First-principles data

KTl2TaSe4 in I-42m by DFT-LDA => formation energy per atom -0.76 eV/atom
LuAgF4 in P4/mmm by hybrid DFT (HSE06) => formation energy per atom -3.19 eV/atom
beta-AuSe in C2/m, no. 12, ε_[001] = +1%, uniaxial by r²SCAN-L => DOS within ~0.2 eV of EF 0.062 states/eV per atom
MnCu2SiSe4 in Fmm2, no. 42 by DFT (PBEsol) => harmonic mean of the directional hole effective masses 0.310 m0, highest spin moment of any atom 4.147 μB
BeS in P42/mnm, +3% biaxial strain in the (001) plane by DFT (r2SCAN) => strain energy 14.33 meV/atom, half-trace of the in-plane stress tensor (compression negative) 5.020 GPa
Ca2SrSn2O7 in I4/mmm by MACE-MPA-0 (machine-learned potential) => V/N 14.1 Å3/atom
Zn4CdS3Se2 in I4mm by DFT (PBEsol) => formation energy per atom -0.50 eV/atom
NiIrSi4 in R-3m, no. 166 by PET-OMAD-S (machine-learned potential) => G_VRH 43.14 GPa, isotropic Young's modulus in the Voigt–Reuss–Hill (VRH) scheme 119.1 GPa, elastic stiffness coefficient c11 218.9 GPa, elastic stiffness coefficient c12 141.4 GPa, elastic stiffness coefficient c13 130.8 GPa, elastic stiffness coefficient c33 244.4 GPa
KLi2P in R3m by hybrid DFT (HSE06) => calculated direct gap Eg,dir 1.086 eV
NiRbCsO2 in Cmcm, no. 63 by DFT (r2SCAN) => V/N 24.5 Å3/atom
Ti2Ru3Al in P4/mmm, +2.4% biaxial strain in the (001) plane by DFT (r2SCAN) => DOS within ~0.2 eV of EF 0.448 states/eV per atom, strain energy 22.20 meV/atom, half-trace of the in-plane stress tensor (compression negative) 10.26 GPa
ordered Mg0.5Cd0.5PtIn in P-4m2, no. 115, (001) biaxial strain, ε = +2% by DFT (PBEsol) (remark: doubtful) => strain energy 6.206 meV/atom
Ni4BP in P4/mmm, no. 123 by hybrid DFT (HSE06) => calculated Eg 0.00 eV
Al2RhMo5 in P-4m2, no. 115 by r²SCAN-L => DOS within ~0.2 eV of EF 0.751 states/eV per atom
Sn4Au2Pd in R-3m, no. 166, ε_[0001] = +1%, uniaxial by DFT (PBEsol) => DOS within ~0.2 eV of EF 0.420 states/eV per atom, strain energy 0.452 meV/atom, axial stress under uniaxial loading (tensile positive) 0.655 GPa
YNi2GeP in I4mm by PET-OMat-S (machine-learned potential) => lowest zone-center optical phonon frequency (negative if imaginary) 94.94 1/cm
La2AgAuIn2Ga4 in C2, -1.6% biaxial strain in the (001) plane by DFT (PBEsol) => calculated Eg 0.00 eV
SiO2 in Pnma, no. 62 by hybrid DFT (HSE06) => V/N 8.4 Å3/atom [expt.: SiO2 (P3121): volume 12.58 Å³/atom (diffraction)]
InPd9Sb2 in P-3m1, no. 164 by SevenNet-0 (machine-learned potential) => lowest zone-center optical phonon frequency (negative if imaginary) 24.03 1/cm
ordered Sr0.5Ca0.5Te in P4/mmm, no. 123 by DFT (PBEsol) => formation energy per atom -1.67 eV/atom
HfMgSb in P4/nmm, no. 129 by PET-OMAD-S (machine-learned potential) => compression modulus 71 GPa
MgCd2S2Te in Imm2, no. 44 by hybrid DFT (HSE06) => formation energy per atom -0.91 eV/atom
Ag2Cu3Ni in P-3m1, no. 164, ε_[0001] = +1%, uniaxial by EAM (force field) => lowest zone-center optical phonon frequency (negative if imaginary) 40.66 1/cm
YMg2 in I4/mmm, no. 139 by optB88-vdW => DOS within ~0.2 eV of EF 0.913 states/eV per atom, average Fermi velocity 4.241 10⁵ m/s, G_VRH 22.93 GPa, isotropic Young's modulus in the Voigt–Reuss–Hill (VRH) scheme 56.88 GPa, elastic stiffness coefficient c11 61.39 GPa, elastic stiffness coefficient c12 19.90 GPa
NiAs-type CuSn in P63/mmc, no. 194 by vdW-DF3-opt2 (remark: doubtful: it includes the strain energy of another functional's geometry) => formation energy per atom -0.04 eV/atom
Ga3GdO6 in C2/m, no. 12 by SevenNet-0 (machine-learned potential) => compression modulus 120 GPa
HfAgCu in I4mm by DFT (r2SCAN) => basal-plane ρλ 15.49 10⁻¹⁶ Ω m², product of resistivity and electron mean free path along the c direction 44.70 10⁻¹⁶ Ω m²
Pb5Se4Te in R-3m, at 4 GPa by PET-MAD-S 1.6 (machine-learned potential) => V/N 28.5 Å3/atom
Ga2Nb3HfN2 in P3m1, no. 156 by DFT (PBEsol) => lowest zone-center optical phonon frequency (negative if imaginary) 74.77 1/cm, phonon-limited basal-plane resistivity at 300 K 29.30 μΩ cm, e-ph resistivity at 300 K (I ∥ c) 149.6 μΩ cm, e-ph coupling constant 0.689, 300 K electron mean free path 3.162 nm
PtSnHfSe3S3 in P1, no. 1 by hybrid DFT (HSE06) (remark: doubtful: it includes the strain energy of another functional's geometry) => HfSnPtS6–HfSnPtSe6 mixing energy (P312 endmembers as reference) -0.491 meV/atom
B4AsP3 in P63mc, no. 186 by PET-MAD-S 1.6 (machine-learned potential) => elastic stiffness coefficient c44 124.4 GPa, highest Γ-point phonon frequency of the simulation cell 793.6 1/cm, BP–BAs mixing energy (P63mc endmembers as reference) 11.32 meV/atom, Poisson's ratio (Hill) 0.148, Vickers hardness (empirical model) 22.38 GPa, aggregate compressional wave velocity VP 9.983 km/s
TiMgCu2S2Se2 in Fmm2, no. 42 by DFT (PBEsol) => harmonic mean of the directional hole effective masses 0.863 m0, G_VRH 16.28 GPa, isotropic Young's modulus in the Voigt–Reuss–Hill (VRH) scheme 45.47 GPa, Poisson's ratio (Hill) 0.397, aggregate compressional wave velocity VP 4.737 km/s